| formula | symmetry | case | functional | remark | result | experiment |
|---|---|---|---|---|---|---|
| 2H graphite (carbon) | - | (0001) in-plane biaxial strain of -0.5% | GFN1-xTB (tight binding) | - | strain-induced change in total energy 2.033 meV atom⁻¹; average in-plane stress (tensile positive) -7.719 GPa | - |
| CsCl-type ruthenium monosilicide | - | - | optB88-vdW | doubtful | average DOS within approximately ±0.2 eV of the Fermi level 0.140 states/eV per atom | - |
| NaIn | Fd-3m | +1.2% biaxial strain in the (001) plane | PBEsol | - | average DOS within approximately ±0.2 eV of the Fermi level 0.236 states/eV per atom; mean Fermi velocity ⟨vF⟩ 7.478 10⁵ m/s; directionally averaged bare plasma frequency 3.697 eV; basal-plane Drude plasma energy ħω_p 3.770 eV; ħω_p,c 3.546 eV; orientationally averaged ρλ figure of merit 29.40 10⁻¹⁶ Ω m² | - |
| TiNiSb | F-43m | - | SCAN | - | calculated bandgap energy 0.0 eV | - |
| SrSn | Cmcm | - | LAK | - | average DOS within approximately ±0.2 eV of the Fermi level 0.380 states/eV per atom | - |
| ZnSiN2 (zinc silicon nitride) | R3m | (11-20) in-plane biaxial strain of +4.5% | PET-OMAD-S (machine-learned potential) | - | atomic volume 11 Å³/atom | - |
| GeSi3 | P3m1 | - | PBE | - | directional harmonic mean hole mass ⟨1/mh*⟩⁻¹ 0.206 m₀ | - |
| SrPbF4 | P4/mmm | - | PBEsol | - | atomic volume 17 Å³/atom | - |
| rock-salt barium monosulfide | - | (111) in-plane biaxial strain of +1.5% | RPBE | - | directional harmonic mean hole mass ⟨1/mh*⟩⁻¹ 0.645 m₀ | - |
| ZnTe | F-43m | -3.6% biaxial strain in the (001) plane | optB86b-vdW | - | atomic volume 28 Å³/atom | unstrained ZnTe (F-43m): volume 28.08 Å³/atom (diffraction) |
| SnZn2O3 | I4/mmm | - | AM05 | doubtful: it includes the strain energy of another functional's geometry | ΔEf -1.1 eV/atom | - |
| Ti2CN | P4/nmm | 2/2 SL | r2SCAN | - | average DOS within approximately ±0.4 eV of the Fermi level 0.267 states/eV per atom | - |
| zinc-blende BP | F-43m | - | LDA+SOC | - | average electron effective mass 0.31 m₀ | electron mass 0.67 m_e (zincblende, 300 K) |
| alpha-titanium | P6_3/mmc | (0001) in-plane biaxial strain of -1.5% | MEAM (force field) | - | strain-induced change in total energy 5.340 meV atom⁻¹; average in-plane stress (tensile positive) -3.236 GPa | - |
| antifluorite dirubidium sulfide | - | - | PBE+D3(BJ) | doubtful | directional harmonic mean hole mass ⟨1/mh*⟩⁻¹ 2.727 m₀ | - |
| ScAlN2 | P3m1 | - | PBE | - | atomic volume 13 Å³/atom | - |